First-principles data

According to BEEF-vdW, Pb5S3Se2 (space group R-3m) has a volume of 29.0 Å^3/atom. At the BEEF-vdW level, Gd2La2N3O (space group Pm) shows a volume of 16.9 Å^3/atom. At the SevenNet-0 (machine-learned potential) level, Al3La2Sn (space group Pmm2) shows a volume of 26.1 Å^3/atom. At the LDA level, F6GaV (space group R-3) (ε_biax = +1.5% in the (0001) plane) (remark: doubtful: it relaxed to a cell whose proportions differ from the given one's by over 8%) shows a volume of 10.9 Å^3/atom. According to HSE06, CsCl3 (space group R-3m) has a volume of 50.3 Å^3/atom. At the r2SCAN level, HgO8W2Zn3 (space group P1) ([001] axis strained uniaxially by -2.4%) shows a volume of 13.8 Å^3/atom. At the r2SCAN-L level, BaPdSb (space group P-6m2) shows a volume of 30.2 Å^3/atom. According to r2SCAN-L, AuGaO2 (space group R-3m) has a volume of 12.3 Å^3/atom. At the PET-OMAD-S+D3(BJ) (machine-learned potential) level, S2ScTl (space group P6_3/mmc) shows a volume of 21.2 Å^3/atom. According to r2SCAN+rVV10, Ge4Si3Sn (space group P3m1) has a volume of 22.9 Å^3/atom. At the HSE06 level, AgAu3Mg2Y2 (space group I4mm) shows a volume of 20.8 Å^3/atom. According to BEEF-vdW, NaTlCdS2 (space group C2/m) has a volume of 27.4 Å^3/atom. At the HSE06 level, Mn2O6Zr (space group P-31m) (remark: not the ground state) shows a volume of 10.3 Å^3/atom. At the r2SCAN level, Pd3NaAg2O6 (space group P2/m) shows a volume of 13.4 Å^3/atom. According to vdW-DF2, BaSrSn (space group F-43m) has a volume of 49.0 Å^3/atom. According to r2SCAN, BeCd2Se3 (space group P3m1) has a volume of 24.8 Å^3/atom. According to LDA, GeIr (space group P2_13) has a volume of 14.2 Å^3/atom. In the lab, GeIr (Pnma) shows a volume of 15.37 Å³/atom (diffraction). At the PET-OMat-S (machine-learned potential) level, Al3GaGd (space group Fmm2) shows a volume of 19.9 Å^3/atom. According to r2SCAN+SOC, NaLi2BiBr6 (space group R-3) has a volume of 29.3 Å^3/atom. According to PBEsol, AsGa4In2NP4 (space group P1) (ε_biax = +1% in the (100) plane) has a volume of 20.6 Å^3/atom. At the GAM level, CuInZr (space group F-43m) shows a volume of 21.0 Å^3/atom. According to PBEsol, Ag3Ta (space group P-6m2) has a volume of 16.9 Å^3/atom. According to HSE06, TiIrRhGa (space group I-4m2) has a volume of 14.1 Å^3/atom. At the PET-MAD-S 1.6 (machine-learned potential) level, S2SnSr (space group Cm) shows a volume of 26.9 Å^3/atom. At the LDA level, Al2TeSe4 (space group I4/m) (-3% uniaxial strain along [110]) shows a volume of 24.1 Å^3/atom. According to HISS, AlB2-type tungsten diboride has a volume of 8.6 Å^3/atom. Experimentally, it has a volume of 8.03 Å³/atom (diffraction). According to GAM, As2Ga7Sb5 (space group R3m) has a volume of 29.6 Å^3/atom. At the r2SCAN level, MgNbSb (space group P4/nmm) shows a volume of 21.5 Å^3/atom. At the r2SCAN level, MgPb3Sn2Te6 (space group C2/m) shows a volume of 32.7 Å^3/atom. At the optB88-vdW level, Ba3BrCl5 (space group Amm2) shows a volume of 30.9 Å^3/atom. According to r2SCAN, In3Al3N2As4 (space group P3m1) has a volume of 21.0 Å^3/atom. According to r2SCAN+SOC, Al3Hf2W (space group R-3m) ([0001] axis strained uniaxially by -1.5%) has a volume of 17.3 Å^3/atom.